compound	space group	case	method	result	experiment
Cs$_{2}$CuMnCl$_{6}$	I4/mmm, no. 139	-	HSE	calculated minimum direct band gap 1.71 eV	-
B1 CaPo	-	-	HSE	calculated minimum direct band gap 2.41 eV	-
CdIn$_{2}$GeAs$_{4}$	I$\bar{4}$2m, no. 121	-	r²SCAN	ΔE$_{f}$ -0.26 eV atom⁻¹	-
MgRuO$_{4}$	Cmcm, no. 63	-	r²SCAN	D$_{calc}$ 4.05 g/cc; E$_{hull}$ (compound itself excluded from the hull) 119 meV atom⁻¹; E$_{coh}$ per atom 4.75 eV atom⁻¹	-
PrMnCoSi$_{2}$(001) slab	I$\bar{4}$m2, no. 119	-	r²SCAN	workfunction 2.04 eV	-
VRh$_{8}$	I4/mmm, no. 139	-	r²SCAN	K$_{0}$ 278 GPa	-
ZnTe	-	-	HSE	calculated minimum direct band gap 2.32 eV; calculated band gap with SOC 2.02 eV	band gap = 2.39 eV (2 K), band gap = 2.25 eV (sphalerite, at Γ)
Ti6AuIn	Pm-3	-	GGA-PBEsol	ω$_{log}$ 21.6 meV; London magnetic penetration depth of the defect-free crystal 81 nm; ξ$_{clean}$ 103 nm; superconducting gap variation over the Fermi surface 47 %; λ$_{ep}$⟨(ħω)²⟩ 289 meV²	-
NdCu2Al intermetallic	Pnma, #62	-	r²SCAN	ΔE$_{f}$ -0.30 eV atom⁻¹	-
double perovskite Ba$_{2}$MgWO$_{6}$	Fm$\bar{3}$m, no. 225	-	r²SCAN	ΔE$_{f}$ -3.01 eV atom⁻¹	-
Ge$_{2}$Se$_{3}$	P2$_{1}$/c, no. 14	start: HSE06	GW (G0W0@HSE06)	calculated energy gap 1.48 eV	Ge2Se3 (amorphous): optical gap = 1.8 eV
InPS$_{4}$	I$\bar{4}$, no. 82	-	r²SCAN	net magnetic moment μ 0.00 μB per atom	-